{"compound": "Cs2InScBrCl5", "space_group": "I4mm", "method": "PBE", "volume [Å³ per atom]": 35.6}
{"compound": "rock-salt MgS", "space_group": "Fm-3m", "system": "+3.6% shear strain between [001] and [110]", "method": "PBE", "remark": "without LO-TO splitting", "top optical phonon [cm⁻¹]": 224, "observed": "unstrained MgS (Fm-3m): highest zone-centre phonon = 240 cm⁻¹ (infrared spectroscopy)"}
{"compound": "RuCoAl2", "space_group": "P4/mmm", "system": "+6.75% shear strain between [110] and [001]", "method": "LDA", "density of states within about 0.2 eV of the Fermi level [states/eV per atom]": 0.574, "mean Fermi velocity [10⁵ m/s]": 3.824, "energy relative to the unstrained cell [meV/atom]": 23.55, "shear stress [GPa]": 9.343}
{"compound": "Cs2PbSnI6", "space_group": "P4/mmm", "method": "PBE", "lowest optical phonon at the zone centre (negative if imaginary) [cm⁻¹]": -58.31}
{"compound": "InSb", "system": "atomically thin sheet", "method": "LDA", "work function [eV]": 4.60}
{"compound": "TaWCN", "space_group": "P3m1", "method": "PET-OMat-S (machine-learned potential)", "energy of formation [eV per atom]": -0.40}
{"compound": "L12-ordered Fe3Au", "method": "WC", "energy of formation [eV per atom]": 0.17}
{"compound": "rock-salt PbTe", "method": "GW (G0W0@PBE)", "calculated band gap [eV]": 0.92, "observed": "band gap = 0.19 eV (rock salt, 4 K, earlier experiment)"}
{"compound": "MgAu4Sn", "space_group": "F-43m", "method": "PBE", "volume [Å³ per atom]": 20.4}
{"compound": "Mg2ZnO3", "space_group": "P63/mmc", "method": "PBE0", "calculated band gap [eV]": 4.61}
{"compound": "Ba2CoGaF9", "space_group": "P21", "method": "PBE+U", "largest spin moment on one atom [μB]": 2.780}
{"compound": "Ge11C", "space_group": "P3m1", "system": "+1.6% biaxial strain in the (0001) plane", "method": "r2SCAN", "density of states within about 0.4 eV of the Fermi level [states/eV per atom]": 0.074, "energy relative to the unstrained cell [meV/atom]": 5.753, "mean in-plane stress, positive in tension [GPa]": 2.740}
{"compound": "orthorhombic perovskite NaSbO3", "method": "HSE06@PBE", "calculated smallest direct gap [eV]": 2.806, "observed": "NaSbO3 (ilmenite, R-3): band gap = 3.6 eV"}
{"compound": "Sc2InAlN4", "space_group": "P2/m", "method": "mBJ", "hole mass (harmonic mean over directions) [m_e]": 0.533}
{"compound": "Ca3CSe", "space_group": "Pm-3m", "system": "on the lattice of Ca3CTe", "method": "PBEsol+D3(BJ)", "remark": "without LO-TO splitting", "top optical phonon [cm⁻¹]": 379}
{"compound": "CuAl3", "space_group": "C2/m", "method": "LDA", "volume [Å³ per atom]": 14.2}